GGA-PBEsol gives ordered Mg0.25Cd0.75O in Cm, No. 8 (external pressure of 5 GPa) a mean atomic volume of 14.5 A^3/atom.
GGA-PBE gives BeTm2Co2Zn in P21/m, No. 11 a mean atomic volume of 16.0 A^3/atom.
GGA-PBE predicts that PtPd5Ge2Si in Pm, No. 6 (+2% strain applied along the [100] axis) has a mean atomic volume of 15.2 A^3/atom.
LDA gives SrTiO3 (strontium titanium oxide) in Amm2, No. 38 a mean atomic volume of 11.5 A^3/atom. When SrTiO3 (Pm-3m) is measured, the volume is 11.91 Å³/atom (diffraction).
GGA-PBEsol predicts that Sc3YIn2Ga3N9 in P31m, No. 157 (-2% strain applied along the [1-100] axis) has a mean atomic volume of 11.2 A^3/atom.
LDA predicts that ordered ZnSe0.5Te0.5 in P3m1, No. 156 has a mean atomic volume of 25.1 A^3/atom.
GGA-PBEsol gives YRu2 in P63/mmc, No. 194 a mean atomic volume of 17.2 A^3/atom.
r²SCAN predicts that SnGa4Se7 in Pc, No. 7 (+0.5% strain applied along the [001] axis) has a mean atomic volume of 27.2 A^3/atom. As measured, unstrained SnGa4Se7 (Pc) has a volume of 26.25 Å³/atom (293 K, diffraction).